Calculated properties

r²SCAN gives La3Sn [Pm-3m] a mass density of 6.930 g cm⁻³, an average distance from each atom to its closest neighbor of 3.566 angstrom, a unit-cell edge length a of 5.044 angstrom and a mean bond length between the Sn site and its 12 nearest neighbours of 3.566 angstrom. Measurements on it find a = 5.125 Å (diffraction).